formula, space group, system, theory, remark, result, measured
Nb5Sc, Cmmm, -, vdW-DF-cx, -, density of states within about 0.2 eV of the Fermi energy 1.573 states/eV per atom, -
ordered Cd0.5Zn0.5Se, Pmc21, -, PBEsol, without LO-TO splitting, ω_max(Γ) 217 cm^-1, -
HfSnZr, I4mm, -, PBEsol, -, volume 21 Å³ per atom, -
CHf4N2, I4/mmm, -, optB86b-vdW, -, density of states within about 0.2 eV of the Fermi energy 0.472 states/eV per atom, -
Ca2CuGaRh, Imm2, at 2 gigapascals, LDA, -, volume 19 Å³ per atom, -
Ge3RhY, I4mm, -, PBEsol, -, density of states within about 0.2 eV of the Fermi energy 0.294 states/eV per atom; isotropic shear modulus μ (Hill approximation) 39.41 GPa; VRH Young's modulus 105.8 GPa; elastic stiffness coefficient c11 170.0 GPa; elastic stiffness coefficient c12 75.79 GPa; elastic stiffness coefficient c13 86.09 GPa, -
Sc2InAl3N6, P-3m1, -0.8% biaxial strain in the (0001) plane, HSE06, -, theoretical minimum direct band gap 3.182 eV; strain energy 2.530 meV atom⁻¹; ⟨σ∥⟩ (tension positive) -4.819 GPa, -
L12 Rh3V, -, -, LDA, -, volume 13 Å³ per atom, volume 13.55 Å³/atom (diffraction)